Simulation summary

BeGeS₃ (space group No. 160) by PBE+D3(BJ) -> directionally averaged hole effective mass (harmonic mean) 0.550 m0
zinc blende ZnS, (001) biaxial strain, ε_∥ = -3.6%, ε_⊥ = 0 by PET-OMat-S (machine-learned potential) -> wavenumber of the lowest-lying optical phonon at the Brillouin zone centre (negative if imaginary) 293.5 cm^-1
CuIn₃S₃Te₂ (space group No. 189) by LDA -> average volume per atom 31.9 Å3/atom
rock-salt ZnO (space group Fm-3m) by PBE -> average volume per atom 10.0 Å3/atom; vs observed: ZnO (P63mc): volume = 11.80 Å³/atom (diffraction)
HgSiNAs (space group No. 156) by r2SCAN+rVV10 -> average volume per atom 18.5 Å3/atom
spinel Ni₂GeO₄, biaxially strained by +1.5% in the (001) plane by r2SCAN -> computed energy gap 2.09 eV
GeSnO4 (space group Cmmm) by PBE0 -> computed energy gap 3.19 eV
Cu2MnGaSe4 (space group I-4), +0.8% biaxial strain in the (001) plane by PET-OMat-S (machine-learned potential) -> average volume per atom 22.5 Å3/atom
AlRuCe₂O₆ (space group No. 123), at a pressure of 2.5 GPa by PBEsol -> DOS within ~0.2 eV of E_F 1.320 states/eV per atom, spin polarization P close to the Fermi level 81.87 %, maximum spin magnetic moment on a single atom 0.795 Bohr magnetons
SnZnMgO₄ (space group No. 74), biaxially strained by +0.8% in the (001) plane by PBEsol -> maximum distance from Zn to its first-shell neighbors 2.107 Å, out-of-plane strain ε_⊥ for the (001) orientation -1.124 %
Pb2Sn8Se5Te5 (space group Cm) by r2SCAN -> formation enthalpy -0.38 eV/atom
Ti (space group P6/mmm), at 12 GPa by PBEsol -> DOS within ~0.2 eV of E_F 0.932 states/eV per atom
CrFeSiGe (space group No. 4) by MACE-MPA-0 (machine-learned potential) (remark: without LO-TO splitting) -> highest Γ-point phonon frequency 357 cm^-1
WTiN₂ (space group No. 187), ordered P-6m2 structure with 8% unlike-atom pairs by r2SCAN -> average volume per atom 10.0 Å3/atom
t-Te, +4.5% [1-100]/[0001] shear strain by r2SCAN+D4 -> computed energy gap 0.22 eV; vs observed: unstrained Te (P3221): band gap = 0.33 eV
HgSO4 (space group F-43m), at 4 GPa by PBE -> average volume per atom 24.0 Å3/atom; vs observed: HgSO4 (Pmn21) at ambient pressure: volume = 12.59 Å³/atom (diffraction)
MoVNbSi₆ (space group No. 3) by PET-MAD-S 1.6 (machine-learned potential) -> wavenumber of the lowest-lying optical phonon at the Brillouin zone centre (negative if imaginary) 182.3 cm^-1
BiMnTe₃ (space group No. 12) by r2SCAN+rVV10 -> maximum spin magnetic moment on a single atom 3.485 Bohr magnetons
TiWN (space group P3m1) by PBE -> DOS within ~0.2 eV of E_F 0.428 states/eV per atom, mean Fermi velocity ⟨v_F⟩ 5.204 10⁵ m/s
NbN (space group No. 186) by SevenNet-0 (machine-learned potential) -> average volume per atom 13.4 Å3/atom; vs observed: NbN (Fm-3m): volume = 10.52 Å³/atom (diffraction)
MoW₃Se₄Te₄ (space group No. 25) by PET-OMat-S+D3(BJ) (machine-learned potential) -> formation enthalpy -0.34 eV/atom
BiSbO₄ (space group No. 65), at a pressure of 4 GPa by HSE06@PBE -> computed minimum direct energy gap 3.151 eV
MoWS₃Se (space group No. 156), -1.5% axial strain in the [0001] direction by r2SCAN -> computed minimum direct energy gap 1.196 eV
B1 InN, biaxially strained by +0.75% in the (001) plane by GFN1-xTB (tight binding) -> average volume per atom 14.5 Å3/atom; vs observed: unstrained InN (P63mc): volume = 15.39 Å³/atom (diffraction)